- rhombohedral ordered Cs0.5Na0.5Cl (space group #166), +3% equibiaxial strain in (0001): DFT (PBE) volume 33.5 Å³ per atom
- orthorhombic Ga4TeSeS2 (space group #42): DFT (PBEsol) volume 22.5 Å³ per atom
- cubic Rb2PdAgF6 (rubidium palladium silver fluoride) (space group #225): DFT (PBEsol) volume 16.1 Å³ per atom
- hexagonal InNi2 (space group #194), at p = 6 GPa: DFT (r2SCAN) volume 13.2 Å³ per atom [observed: InNi2 (P63/mmc) at ambient pressure: volume 13.56 Å³/atom (diffraction)]
- orthorhombic BaSrHf2O6 (barium strontium hafnium oxide) (space group #44), at p = 20 GPa: MACE-MPA-0 (machine-learned potential) volume 13.0 Å³ per atom
- rhombohedral Al2Ga3Sb4As (space group #160): DFT (PBE) volume 28.8 Å³ per atom
- tetragonal NaReS4 (sodium rhenium sulfide) (space group #141): SevenNet-0 (machine-learned potential) (remark: doubtful: it relaxed to a cell whose proportions differ from the given one's by over 8%) volume 25.9 Å³ per atom
- CuVSSe (space group Pmm2): DFT (PBEsol) volume 19.5 Å³ per atom
- monoclinic GeHf2N4 (space group #11): DFT (PBEsol) volume 14.5 Å³ per atom
- orthorhombic ordered Si1.5Ge0.5C (space group #36): DFT (PBEsol) volume 13.0 Å³ per atom
- trigonal ZrPCl (space group #156): DFT-LDA volume 22.0 Å³ per atom
- tetragonal Be12Pt intermetallic (space group #139): DFT (PBE) volume 8.4 Å³ per atom
- hexagonal AlZn intermetallic (space group #187): PET-MAD-S 1.6 (machine-learned potential) volume 15.5 Å³ per atom
- RuO2 (space group P42/mnm): MACE-MPA-0 (machine-learned potential) volume 11.0 Å³ per atom [observed: volume 10.46 Å³/atom (diffraction)]
- hexagonal ordered Ni2Ge0.5Si0.5 (space group #187), at p = 7.5 GPa: DFT (PBEsol) volume 10.7 Å³ per atom
- orthorhombic AlB2N3 (space group #42), at p = 3 GPa: r²SCAN+rVV10 volume 9.4 Å³ per atom
- GeSi3 (space group Imm2): DFT-LDA volume 20.3 Å³ per atom
- CaF2-type CoSi2, +1.6% equibiaxial strain in (001): GFN1-xTB (tight binding) volume 13.8 Å³ per atom [observed: unstrained CoSi2 (Fm-3m): volume 12.87 Å³/atom (diffraction)]
- Hf3ZrO8 (space group P-4m2), -2.4% biaxial strain in the (001) plane: DFT-LDA volume 10.2 Å³ per atom
- tetragonal Ag2PdPbO4 (silver palladium lead oxide) (space group #119): DFT (PBE) volume 14.4 Å³ per atom
- ZnCdAl4O8 (space group F-43m): DFT (PBEsol) volume 10.0 Å³ per atom
- GaAl4P5 (space group Imm2), at 1.5 GPa: GFN1-xTB (tight binding) volume 21.2 Å³ per atom
- monoclinic ordered Cd0.75Zn0.25Se (space group #6), uniaxially strained by +2.4% along [100]: DFT-LDA volume 26.2 Å³ per atom
- trigonal CaZn2Sb2 (calcium zinc antimonide) (space group #164), +3% equibiaxial strain in (0001): PET-MAD-S 1.6 (machine-learned potential) volume 26.5 Å³ per atom [observed: unstrained CaZn2Sb2 (P-3m1): volume 25.50 Å³/atom (diffraction)]